Calculated properties

Within DFT (PBEsol), V5MnFe4 (space group #123) ((001) in-plane biaxial strain of +3%) is found to have a volume of 12 Å³/atom. Within BLYP, MnAuLi (space group #107) (uud spin arrangement) is found to have a density of states within about 0.4 eV of the Fermi level of 0.551 states/eV per atom, a spin polarisation near the Fermi level of -10.93 %, a largest spin moment on one atom of 3.866 μB and an energy relative to the parallel start of 66.96 meV per Mn atom. Within DFT (r2SCAN), Ag6Si2O7 (silver disilicate) (space group #13) (+3% uniaxial deformation along [010]) is found to have a volume of 14 Å³/atom. Experimentally, unstrained Ag6Si2O7 (P2/c) has a volume of 13.57 Å³/atom (diffraction). CsBaP (space group #216) was studied in DFT (r2SCAN), where its formation energy equals -0.7 eV/atom. Within PET-MAD-S 1.6 (machine-learned potential), CsRb2Ag3As2 (space group #166) ((0001) plane strained biaxially by -4.5%, remaining dimensions unchanged) is found to have an energy relative to the unstrained cell of 22.46 meV/atom and a mean in-plane stress, positive in tension of -2.941 GPa. AgMn2SbTe4 (space group #121) was studied in DFT (r2SCAN) (remark: not the ground state), where its calculated band gap equals 0.5 eV. Within DFT (r2SCAN), AuSn2Bi (space group #166) is found to have a volume of 28 Å³/atom. Within evGW0@r2SCAN, Sc3AlO6 (space group #146) is found to have an onset of strong absorption (10 per μm) of 7.471 eV, a reflectance at 589 nm of 9.452 %, a refractive index at 589 nm of 1.888, an extinction coefficient at 589 nm of 0.000, a refractive index at 193 nm of 2.209 and an extinction coefficient at 193 nm of 0.000. Within SCAN, CrFCl2 (space group #71) is found to have a net magnetic moment of 0.8 μB/atom. CdZnTe2 (space group P-4m2) (+3% uniaxial strain along [110]) was studied in hybrid DFT (HSE06), where its calculated smallest direct gap equals 1.654 eV, its median energy of the optical transitions equals 5.228 eV, its energy relative to the unstrained cell equals 2.910 meV/atom and its uniaxial stress, positive in tension equals 1.050 GPa. Within DFT (PBEsol), SrFeAl2 (space group P21/m) is found to have a net magnetic moment of 0.0 μB/atom. ScAgIn2 (space group #225) was studied in WC, where its volume equals 21 Å³/atom. Within PET-OMat-S (machine-learned potential), Ca8Pd (space group #225) is found to have a shear modulus (Hill average) of 8.72 GPa, a Young's modulus (Hill average) of 22.64 GPa, an elastic constant C11 of 27.01 GPa, an elastic constant C12 of 14.47 GPa, an elastic constant C44 of 10.89 GPa and a Poisson's ratio (Hill average) of 0.298. cubic perovskite sodium metaniobate was studied in PBEsol+SOC, where its calculated band gap equals 1.6 eV. Experiment gives it an optical gap of 3.29 eV (cubic, powder, polymerised gel synthesis, UV-visible absorption). Ti2PtSe6 (space group #12) (under an applied pressure of 6 GPa) was studied in rVV10, where its volume equals 21 Å³/atom. Within DFT (PBEsol), chalcopyrite-type CuPN2 (-2.4% uniaxial deformation along [001]) is found to have a hole mass (harmonic mean over directions) of 1.812 m_e, a median energy of the optical transitions of 7.393 eV, an energy relative to the unstrained cell of 3.686 meV/atom and a uniaxial stress, positive in tension of -4.974 GPa. LaFeSnN (space group #129) (ferromagnetic (001) planes stacked antiferromagnetically) was studied in DFT (r2SCAN), where its calculated band gap equals 0.0 eV. Within hybrid DFT (HSE06), BSe (boron monoselenide) (space group #225) (remark: doubtful: it includes the strain energy of another functional's geometry) is found to have an energy relative to the R3m structure of 1234 meV/atom. Within DFT (PBEsol), Pb6CdSnSe8 (space group #10) is found to have a calculated smallest direct gap of 0.151 eV. Ni10HgAu (space group C2/m) (+4.5% shear strain between [010] and [100]) was studied in hybrid DFT (HSE06) (remark: doubtful: the cells may be in different spin or electronic states, so their differences needn't come from the stated change), where its density of states within about 0.4 eV of the Fermi level equals 0.294 states/eV per atom, its spin polarisation near the Fermi level equals -23.96 %, its largest spin moment on one atom equals 1.075 μB, its energy relative to the unstrained cell equals 3.093 meV/atom and its shear stress equals 3.279 GPa. Within AM05, Ga2CS (space group #115) is found to have a hole mass (harmonic mean over directions) of 0.327 m_e. ZrCrP (space group #62) was studied in HISS, where its calculated band gap equals 0.0 eV. Within HISS, Mn4FePtNi4 (space group #83) (remark: doubtful: it relaxed to a cell whose proportions differ from the given one's by over 8%) is found to have a calculated band gap of 0.0 eV. Within hybrid DFT (HSE06), chalcopyrite cadmium tin diphosphide ((100) in-plane biaxial strain of -2%) is found to have a mean electron effective mass of 0.09 m_e. Experiment gives unstrained CdSnP2 (I-42d) an electron mass of 0.035 m_e (density-of-states).